DFT results

formula, space group, system, method, calculated band gap E_g [eV], experiment
NaCrO2 (sodium chromite), #12, +1.5% [001] uniaxial strain, DFT (PBEsol), 1.44, -
InBAl2N4, #111, -, PW91, 1.94, -
Al4PSbAs2, #82, "(001) biaxial strain, ε_∥ = +2.4%, ε_⊥ = 0", DFT (PBEsol), 0.94, -
tetragonal barium titanate, -, -, GW (G₀W₀@PBE), 3.30, band gap = 3.1 eV (bulk)
YRu2P2, #139, -1% [001] uniaxial strain, DFT (PBE), 0.00, -
marcasite-type ruthenium diarsenide, #58, -, GW (G₀W₀@PBEsol), 0.75, "band gap = 0.8 eV (powder, 300 K, optical reflectance)"
SnPBr, #156, pressure: 2 GPa, GW (G₀W₀@LDA), 0.94, -
ordered W0.5Mo0.5O3, #11, -, HSE06@PBE, 1.79, -
SnZnTe2, -, "sheet, +1.5% biaxial strain in its plane", HSE06@PBE, 1.63, -
NbNO, #109, -, PBE0@PBE, 3.09, NbNO (P21/c): band gap = 2.1 eV (film)
O3-NaScO2, -, (0001) in-plane biaxial strain of +3%, HSE03, 5.53, -
cerussite (PbCO3), Pnma, +1% biaxial strain in the (001) plane, HSE06@PBE, 4.90, unstrained PbCO3 (Pnma): band gap = 4.4 eV